First-principles data

cobalt monosilicide (CoSi) [Pnma, #62], (001) plane strained biaxially by -2.4% by MACE-MPA-0 (machine-learned potential) → volume 11.3 Å³/atom
Ga₂BAlN₃Sb [Pm, #6] by TASK → DOS within ~0.2 eV of EF 0.056 states/eV per atom
MnAu₅ [P6̄2m, #189], under +2.25% shear between [0001] and [11̄00] by r²SCAN → mean nearest-neighbor separation 2.853 Å, distance from manganese to the closest atom in its first coordination shell 2.862 Å, longest Mn bond length in the first coordination shell 2.928 Å
Ti₂Ta₃VC₄ [C2, #5] by r2SCAN+SOC → volume 12.3 Å³/atom
Pt₇Mg [Fm3̄m, #225] by PBEsol → ρ(300 K) 9.1 μΩ·cm
Lu₂ScInO [P4/mmm, #123], keeping the Y₂ScInO lattice by r²SCAN → minimum optical phonon frequency ω_min at the Γ point (imaginary modes negative) 98.54 1/cm
Y₃Mg₂In [P4/mmm, #123] by MN15-L → calculated band gap Eg 0.00 eV
La4Ag3Zn [P4/mmm], at 8 GPa by HSE06 → volume 24.7 Å³/atom
aluminum monoselenide (AlSe) [P6₃/mmc, #194] by LDA → DOS within ~0.2 eV of EF 0.418 states/eV per atom, mean Fermi velocity ⟨vF⟩ 5.452 10⁵ m/s, total energy with respect to the R3m structure 323.3 meV per atom
KNaTl₂Br₄ [P2/m, #10] by HSE06+BSE → BSE refractive index at 589 nm 2.233
MoV₂ [I4₁/amd, #141] by HSE06 → DOS within ~0.4 eV of EF 0.451 states/eV per atom, maximum zone-centre phonon frequency ω_max of the modelled cell 455.4 1/cm
CaIn2SnO6 [R3], at 12 GPa by PBEsol (remark: without LO-TO splitting) → ω_max(Γ) 656 1/cm
Ca₂MnO₃ [P3̄m1, #164] by rigid-ion Morse (force field) (remark: without LO-TO splitting) → ω_max(Γ) 596 1/cm
CsTaOBr₂Cl₂ [C2, #5] by r²SCAN → mean Br NN distance 2.562 Å
RbAg₂H₂F [I4/mmm, #139] by PBEsol → volume 16.3 Å³/atom
Li₂InBS₄ [I4̄, #82] by PBEsol → CBM effective mass 0.41 mₑ
LuInSe₂ [R3m, #160], (0001) plane strained biaxially by +0.5% by HISS → minimum optical phonon frequency ω_min at the Γ point (imaginary modes negative) 37.80 1/cm
NbPt₂Ge₃ [Pm, #6] by r²SCAN → DOS within ~0.2 eV of EF 0.389 states/eV per atom, direction-averaged Drude plasma frequency 3.398 eV, direction-averaged resistivity scaling figure of merit (ρ0λ) 20.53 10⁻¹⁶ Ω m²
HP-Bi2O3 [P31c], +1.6% biaxial strain in the (0001) plane by HSE06 → calculated band gap Eg 2.76 eV; vs expt.: Bi2O3 (phase not stated): band gap 2.8 eV (n-type)
Ag₂TiCl₆ [R3̄, #148] by PBEsol → volume 22.7 Å³/atom
MgMn4Sn [F-43m] by SevenNet-0 (machine-learned potential) → volume 13.7 Å³/atom
21R-silicon carbide, [11̄00] axis strained uniaxially by +1.2% by PET-OMAD-S+D3(BJ) (machine-learned potential) → volume 10.2 Å³/atom; vs expt.: unstrained SiC (P3m1): volume 10.33 Å³/atom (diffraction)
GaInAsSb [P3m1], -0.75% biaxial strain in the (11-20) plane by r²SCAN → lattice constant a 4.309 Å, c-axis lattice parameter 21.10 Å, density 5.561 g/cm3, mean nearest-neighbor separation 2.592 Å, distance from arsenic to the closest atom in its first coordination shell 2.448 Å, longest As bond length in the first coordination shell 2.645 Å
GaAl₂As₃ [Immm, #71] by r²SCAN → lattice constant a 3.750 Å, unit cell dimension b 5.255 Å, c-axis lattice parameter 11.27 Å, density 5.211 g/cm3, mean nearest-neighbor separation 2.623 Å